Simulation summary

PBEsol+DMFT run on rhombohedral BiFeO₃ [R3c], -2% (101̄0) biaxial strain finished: largest lasting moment of a d shell in the paramagnet = 4.678 μB, largest instantaneous moment of a d shell = 4.707 μB
optB88-vdW run on MoRu₃RhAl₃ [Amm2] finished: computed band gap = 0.00 eV
r2SCAN+D3(BJ) run on Ca3Mg3Zn2 [P-62m] finished: density of states within about 0.2 eV of the Fermi level = 0.658 states/eV per atom
r²SCAN run on RbMgScCl6 [P312] finished: density = 2.269 g/cm³, mean distance to the nearest neighbour = 2.587 Å, lattice constant a = 6.506 Å, lattice constant c = 7.335 Å, mean distance from the Sc site to its 6 nearest neighbours = 2.497 Å
HSE06+D3 run on HBr phase III finished: computed band gap = 6.04 eV
HSE06 run on Al2Se3 [Cc], +2% biaxial strain in the (001) plane finished: computed band gap = 2.88 eV [experimental value: unstrained Al2Se3 (α, monoclinic, Cc): band gap = 3.1 eV]
HSEsol run on cristobalite-type PNO [I2₁2₁2₁] finished: computed band gap = 6.68 eV
rev-vdW-DF2 run on TaMo₄ [I4/mmm] finished: volume = 16.0 Å³/atom
PBEsol run on Cs5AuO2S [P4/mmm] finished: elastic constant C33 = 56.20 GPa, elastic constant C44 = 4.67 GPa, Poisson's ratio (Hill average) = 0.342, longitudinal speed of sound in a polycrystal = 2.639 km/s, transverse speed of sound in a polycrystal = 1.295 km/s, elastic Debye temperature = 131.7 K
PBEsol run on CuMoO₄-III, -3% (010) biaxial strain (remark: not the ground state; doubtful) finished: lowest optical phonon at the zone centre (negative if imaginary) = 111.4 cm⁻¹
G0W0+BSE run on KCO₂H [Cmcm] finished: binding energy of the lowest direct exciton = 3.739 eV, refractive index at 589 nm with excitons = 1.506
optPBE-vdW run on VPt₂Se₄Te₂ [C2/m] finished: formation energy = -0.36 eV/atom
LDA run on Cu₂HgGeS₂Te₂ [C2], -1% (010) biaxial strain finished: volume = 22.5 Å³/atom
PBEsol run on Mg₃ZnSe₂Te₂ [R3m] (remark: without LO-TO splitting) finished: highest zone-center phonon = 313 cm-1
PBEsol run on AgCoB [P4/nmm] finished: elastic constant C33 = 222.8 GPa, elastic constant C44 = 31.95 GPa, Drude plasma energy (mean over directions) = 4.537 eV, Drude plasma energy (in the basal plane) = 4.656 eV, Drude plasma energy (along c) = 4.289 eV, resistivity times mean free path, ρλ (mean over directions) = 11.97 10⁻¹⁶ Ω m²
mBEEF run on Ti₆PdSn [Pm3̄] (remark: doubtful: the average over energy may be far from the value at the Fermi level itself, and can even change the other way) finished: density of states within about 0.2 eV of the Fermi level = 1.051 states/eV per atom
PBEsol run on Ca3YAl8 [P3m1] finished: lowest optical phonon at the zone centre (negative if imaginary) = 119.3 cm⁻¹, resistivity from phonons at 300 K (in the basal plane) = 25.84 μΩ cm, resistivity from phonons at 300 K (along c) = 23.30 μΩ cm, electron-phonon coupling constant λ = 0.351, electrons' mean free path at 300 K = 7.199 nm
r²SCAN run on In₄N₂PSb [P3m1], -1% (0001) biaxial strain finished: volume = 21.8 Å³/atom
r²SCAN run on α-Ga2O3 [R-3c] finished: volume = 9.7 Å³/atom [experimental value: Ga2O3 (C2/m): volume = 10.44 Å³/atom (273 K, diffraction)]
vdW-DF3-opt2 run on layered perovskite Rb₂MgF₄ finished: volume = 16.2 Å³/atom
MACE-MPA-0 (machine-learned potential) run on ZrFe₄Au [F4̄3m] finished: shear modulus (Hill average) = 76.32 GPa, Young's modulus (Hill average) = 200.1 GPa, elastic constant C11 = 269.4 GPa, elastic constant C12 = 129.5 GPa, elastic constant C44 = 80.86 GPa, Poisson's ratio (Hill average) = 0.311
LDA run on IrB [P6̄m2] finished: density of states within about 0.2 eV of the Fermi level = 0.405 states/eV per atom, mean Fermi velocity = 4.417 10⁵ m/s
HSE06 run on Mn₃PdC [Pm3̄m] (remark: not the ground state) finished: magnetic moment = 2.49 μB/atom
HSE06 run on Zr₂MoAg [P4/mmm] finished: computed band gap = 0.00 eV
r²SCAN run on RbVCl6 [R-3] finished: computed band gap = 1.13 eV
r2SCAN+D3(BJ)-ATM run on TaV₂ Laves phase [Fd3̄m], +0.8% (111) biaxial strain finished: volume = 14.8 Å³/atom [experimental value: unstrained TaV2 (Fd-3m): volume = 15.29 Å³/atom (diffraction)]
r²SCAN run on Te₃SeO₈ [C2] finished: electron effective mass = 1.09 m_e
SevenNet-0+D3(BJ) (machine-learned potential) run on CaO₃ [Aea2] (remark: without LO-TO splitting) finished: highest zone-center phonon = 803 cm-1
HSE06 run on CaMo₂O₄ [I4₁/amd] finished: computed smallest direct gap = 2.325 eV, largest spin moment on one atom = 1.791 μB
TASK run on Mg₃SnSe₄ [Cmmm] finished: computed band gap = 2.20 eV
HSE06 run on MoZnB4 [Immm] finished: density of states within about 0.2 eV of the Fermi level = 0.234 states/eV per atom
rev-vdW-DF2 run on TaNb2Mo5 [I4/mmm] finished: density of states within about 0.2 eV of the Fermi level = 0.538 states/eV per atom